NaIn2ClBr2 in I4/mmm / HSE / theoretical minimum direct band gap 2.457 eV / harmonic average of the effective mass of holes over crystal directions 0.429 m₀
ordered In$_{0.75}$Ga$_{0.25}$As$_{0.25}$P$_{0.25}$Sb$_{0.5}$ in Cm, (001) in-plane biaxial strain of -1.5%, no out-of-plane cell relaxation / HISS / theoretical minimum direct band gap 0.589 eV / strain energy E$_{s}$ 5.986 meV atom⁻¹ / average in-plane normal stress (+ tensile, − compressive) -2.314 GPa
ordered In$_{0.25}$Al$_{0.75}$P$_{0.25}$Sb$_{0.75}$ in R3m, -3% axial strain along [11$\bar{2}$0] at fixed cross-section / HSE / theoretical minimum direct band gap 0.980 eV / strain energy E$_{s}$ 9.066 meV atom⁻¹ / σ (uniaxial, tension positive) -3.489 GPa
RuPSe in P2$_{1}$/c, fixed RuAsSe cell / PBE0 / theoretical minimum direct band gap 2.025 eV
ordered Ga$_{0.5}$Al$_{0.5}$N in R$\bar{3}$m / DD-RSH-CAM / theoretical minimum direct band gap 4.872 eV
Cu$_{2}$HgSiS$_{4}$ in Pc, [001], [010] shear strain component = +4.5% / optB88-vdW / theoretical minimum direct band gap 0.656 eV
NaGeH$_{3}$ in R3m / HSE / theoretical minimum direct band gap 3.261 eV
CaGa2Se4 in P-42m / HSE / theoretical minimum direct band gap 2.135 eV
ordered In$_{0.5}$Ga$_{0.5}$BN$_{2}$ in Amm2, +3.6% axial strain along [010] at fixed cross-section / r²SCAN / theoretical minimum direct band gap 1.997 eV
ZrSe$_{2}$ in R$\bar{3}$m, P = 4 GPa / HSE06+D3(BJ) / theoretical minimum direct band gap 1.582 eV [expt.: ZrSe2 (P-3m1) at ambient pressure: smallest direct gap = 1.61 eV]
ordered ZnSn$_{0.5}$Si$_{0.5}$Sb$_{0.5}$P$_{1.5}$ in P1 / HSE / theoretical minimum direct band gap 1.477 eV
NaTl$_{2}$TaO$_{4}$ in Cm / TPSSh / theoretical minimum direct band gap 3.804 eV
Li$_{2}$PbGeS$_{4}$ in I$\bar{4}$2m, under uniaxial strain of +2.4% in the [001] direction / PBEsol+SOC / theoretical minimum direct band gap 1.518 eV
Y$_{3}$Se$_{2}$SF$_{3}$ in R32 / optPBE-vdW / theoretical minimum direct band gap 1.652 eV
MgZn$_{5}$S$_{2}$Se$_{4}$ in Cm, -1.5% axial strain along [001] at fixed cross-section / TASK / theoretical minimum direct band gap 3.300 eV
YNbO$_{4}$ in Cmmm / DFT-LDA / theoretical minimum direct band gap 2.487 eV [expt.: YNbO4 (monoclinic fergusonite, C2/c): band gap = 4.55 eV (powder, UV-vis diffuse reflectance)]
Li$_{3}$VO$_{4}$ in I$\bar{4}$2m / GGA-PBEsol / theoretical minimum direct band gap 4.089 eV [expt.: Li3VO4 (Pmn21): optical gap = 3.87 eV (single crystal, UV-visible transmission edge)]
InAl5P3N3 in P3m1 / HISS / theoretical minimum direct band gap 0.568 eV
rhombohedral As$_{2}$Te$_{3}$, +0.8% (0001) biaxial strain / HSE06+D3(BJ) / theoretical minimum direct band gap 0.242 eV / strain energy E$_{s}$ 1.053 meV atom⁻¹ / average in-plane normal stress (+ tensile, − compressive) 0.806 GPa [expt.: unstrained As2Te3 (C2/m): band gap = 1.0 eV (298 K)]
Mg2Zn3S3Te2 in R3m, -1% uniaxial strain along [1-100] / CAM-B3LYP (remark: doubtful: the k-mesh, or the interpolation on it, may be too coarse) / theoretical minimum direct band gap 4.900 eV
ordered Al$_{1.5}$In$_{0.5}$SiO$_{5}$ in Pnn2 / HSE / theoretical minimum direct band gap 5.948 eV
ordered K$_{0.4}$Li$_{0.6}$I in C2/m, [001], [010] shear strain component = +3.6% / r2SCAN+D3(BJ) / theoretical minimum direct band gap 4.725 eV
PbCd$_{5}$S$_{6}$ in R3, fixed PbCd$_{5}$Se$_{6}$ cell / M05-2X / theoretical minimum direct band gap 4.402 eV
BiAlF$_{6}$ in R$\bar{3}$ / PBEsol+D3 (remark: doubtful: it relaxed to a cell whose proportions differ from the given one's by over 8%) / theoretical minimum direct band gap 5.231 eV